At the DFT (LDA) level, Cd2 Pb1 S4 Sn1 (Cmmm) shows an electronic DOS in a window of about ±0.2 eV centered on the Fermi energy of 0.174 states/eV per atom. At the DFT (PBEsol) level, As1 Ga1 (Fm-3m) (at the lattice parameters of InAs) shows an electronic DOS in a window of about ±0.2 eV centered on the Fermi energy of 0.677 states/eV per atom and a mean Fermi velocity ⟨v_F⟩ of 8.614 10⁵ m/s. At the DFT (PBE) level, Al1 Ga1 Ni6 (P4/mmm) shows an electronic DOS in a window of about ±0.2 eV centered on the Fermi energy of 0.779 states/eV per atom, a spin polarization ratio near the Fermi energy of -50.81 % and a maximum local spin moment of 0.269 μB. According to DFT (PBE), Ag3 Al3 Au1 Sb1 (Pmm2) has an electronic DOS in a window of about ±0.2 eV centered on the Fermi energy of 0.338 states/eV per atom. As measured, Co (Fm-3m) has a Young's modulus of 199.7 GPa (β (fcc), 298 K) and a C11 of 225 GPa (298 K). As measured, Co (hcp, P63/mmc) has a shear modulus of 76.4 GPa. At the DFT (r2SCAN) level, face-centered cubic Co shows an electronic DOS in a window of about ±0.2 eV centered on the Fermi energy of 0.667 states/eV per atom, a mean Fermi velocity ⟨v_F⟩ of 5.384 10⁵ m/s, a spin polarization ratio near the Fermi energy of -61.09 %, a Hill shear modulus of 103.4 GPa, a VRH-averaged elastic modulus E of 266.7 GPa and a second-order elastic constant C11 of 281.8 GPa. According to DFT (PBE), ZrMoSi (P-62m) has an electronic DOS in a window of about ±0.2 eV centered on the Fermi energy of 1.064 states/eV per atom. At the PBE+D3 level, As2 O1 Te2 (P4/nmm) (at p = 4 GPa) (remark: doubtful) shows an electronic DOS in a window of about ±0.2 eV centered on the Fermi energy of 0.136 states/eV per atom. At the DFT (PBEsol) level, Hf2TiNbN4 (R3m) (-2% biaxial strain in the (0001) plane) shows an electronic DOS in a window of about ±0.2 eV centered on the Fermi energy of 0.336 states/eV per atom and a mean in-plane stress σ_∥ (positive = tensile) of -10.38 GPa. At the DFT (LDA) level, L12 Nb3Si (remark: doubtful: the k-mesh, or the interpolation on it, may be too coarse) shows an electronic DOS in a window of about ±0.2 eV centered on the Fermi energy of 0.930 states/eV per atom and a mean Fermi velocity ⟨v_F⟩ of 3.091 10⁵ m/s. At the DFT (r2SCAN) level, a sheet of Mo1 Re1 S4 (uniaxial ΔL/L_0 = +1.6% along the in-plane direction orthogonal to a shortest lattice vector) shows an electronic DOS in a window of about ±0.2 eV centered on the Fermi energy of 0.468 states/eV per atom. At the WC level, δ2-MoN (+2.25% (0001) biaxial strain, out-of-plane dimension fixed) shows an electronic DOS in a window of about ±0.2 eV centered on the Fermi energy of 0.480 states/eV per atom and a mean Fermi velocity ⟨v_F⟩ of 6.705 10⁵ m/s. At the DFT (r2SCAN) level, Hf1 Si1 Ti1 (P6_3/mmc) ((0001) in-plane biaxial strain of +2.4%) (remark: doubtful) shows an electronic DOS in a window of about ±0.2 eV centered on the Fermi energy of 0.313 states/eV per atom. At the WC level, As3 Ga4 N1 (Cmmm) shows an electronic DOS in a window of about ±0.2 eV centered on the Fermi energy of 0.455 states/eV per atom. At the DFT (r2SCAN) level, Cu7 Zn1 (P2/m) ([100] axis strained by -3%, remaining dimensions unchanged) shows an electronic DOS in a window of about ±0.2 eV centered on the Fermi energy of 0.303 states/eV per atom. According to LAK, TaNbRu6 (P4/mmm) (+0.8% biaxial strain in the (001) plane) has an electronic DOS in a window of about ±0.2 eV centered on the Fermi energy of 1.023 states/eV per atom. At the PBE+D3(BJ) level, Br3 Ru1 (P6_3/mcm) ((0001) in-plane biaxial strain of +1.2%) shows an electronic DOS in a window of about ±0.2 eV centered on the Fermi energy of 0.746 states/eV per atom, an E(ε) − E(0) of 0.394 meV/atom and a mean in-plane stress σ_∥ (positive = tensile) of 0.361 GPa. According to DFT (PBE), C11b Hf2Cu has an electronic DOS in a window of about ±0.2 eV centered on the Fermi energy of 0.508 states/eV per atom and a mean Fermi velocity ⟨v_F⟩ of 3.711 10⁵ m/s. At the DFT (PBEsol) level, C1 Ti1 Zr2 (P6_3/mmc) ((0001) in-plane biaxial strain of -0.8%) shows an electronic DOS in a window of about ±0.2 eV centered on the Fermi energy of 0.625 states/eV per atom, an E(ε) − E(0) of 2.185 meV/atom and a mean in-plane stress σ_∥ (positive = tensile) of -2.483 GPa. According to rSCAN, B1 N2 Sc1 (P-3m1) (at the lattice parameters of AlBN2) (remark: doubtful) has an electronic DOS in a window of about ±0.2 eV centered on the Fermi energy of 0.490 states/eV per atom. According to DFT (PBEsol), Mo1 N2 Nb1 (P-3m1) ([0001] axis strained by -3%, remaining dimensions unchanged) has an electronic DOS in a window of about ±0.2 eV centered on the Fermi energy of 0.367 states/eV per atom and a σ (uniaxial, tension positive) of -27.05 GPa. At the DFT (PBEsol) level, RuNiGe4 (R-3m) (+3% biaxial strain in the (11-20) plane, other dimensions held) shows an electronic DOS in a window of about ±0.2 eV centered on the Fermi energy of 0.537 states/eV per atom, an E(ε) − E(0) of 23.06 meV/atom and a mean in-plane stress σ_∥ (positive = tensile) of 7.504 GPa. At the DFT (PBE) level, Fe2 Ni1 Rh1 (P4/mmm) (-0.75% [001] uniaxial strain) shows an electronic DOS in a window of about ±0.2 eV centered on the Fermi energy of 1.011 states/eV per atom, a spin polarization ratio near the Fermi energy of -73.33 %, a maximum local spin moment of 3.163 μB, an E(ε) − E(0) of 0.436 meV/atom and a σ (uniaxial, tension positive) of -1.499 GPa. According to DFT (LDA), rhombohedral MoB2 has an electronic DOS in a window of about ±0.2 eV centered on the Fermi energy of 0.309 states/eV per atom. According to rev-vdW-DF2, Br2 Ni2 O1 S1 (Pmm2) (at p = 3 GPa) has an electronic DOS in a window of about ±0.2 eV centered on the Fermi energy of 0.481 states/eV per atom, a spin polarization ratio near the Fermi energy of 17.61 % and a maximum local spin moment of 0.353 μB. At the DFT (PBEsol) level, Fe2 Pd1 (I4/mmm) shows an electronic DOS in a window of about ±0.2 eV centered on the Fermi energy of 0.817 states/eV per atom, a mean Fermi velocity ⟨v_F⟩ of 3.474 10⁵ m/s, a spin polarization ratio near the Fermi energy of -59.73 % and a maximum local spin moment of 2.708 μB. In the lab, Cr1 Sb1 (P63/mmc) at ambient pressure shows an ordered moment of 2.7 μB (for Cr, 298 K, neutron diffraction). At the DFT (r2SCAN) level, Cr1 Sb1 (P6_3/mmc) (at p = 10 GPa) shows an electronic DOS in a window of about ±0.2 eV centered on the Fermi energy of 0.428 states/eV per atom, a mean Fermi velocity ⟨v_F⟩ of 5.643 10⁵ m/s, a spin polarization ratio near the Fermi energy of 29.59 % and a maximum local spin moment of 2.814 μB. According to DFT (PBEsol), TaC (Fm-3m) (on the lattice of VC) has an electronic DOS in a window of about ±0.2 eV centered on the Fermi energy of 0.252 states/eV per atom and a mean Fermi velocity ⟨v_F⟩ of 11.00 10⁵ m/s. At the LDA (VWN) level, a sheet of Bi2 Br2 Ge1 Zr1 (at the lattice parameters of HfZrBi2Br2) (remark: doubtful) shows an electronic DOS in a window of about ±0.2 eV centered on the Fermi energy of 0.576 states/eV per atom. At the AM05 level, TiCrC2 (R-3m) (+0.75% biaxial strain in the (11-20) plane) shows an electronic DOS in a window of about ±0.2 eV centered on the Fermi energy of 0.465 states/eV per atom and a mean Fermi velocity ⟨v_F⟩ of 2.923 10⁵ m/s. According to DFT (PBEsol), TaCoAl (Cmmm) has an electronic DOS in a window of about ±0.2 eV centered on the Fermi energy of 0.792 states/eV per atom. According to DFT (PBE), B2 WMo (relaxed from the CsCl structure type) has an electronic DOS in a window of about ±0.2 eV centered on the Fermi energy of 0.529 states/eV per atom. According to DFT (PBE), SrCaAl4Si4 (P2/m) (-3% biaxial strain in the (001) plane) (remark: doubtful) has an electronic DOS in a window of about ±0.2 eV centered on the Fermi energy of 0.098 states/eV per atom.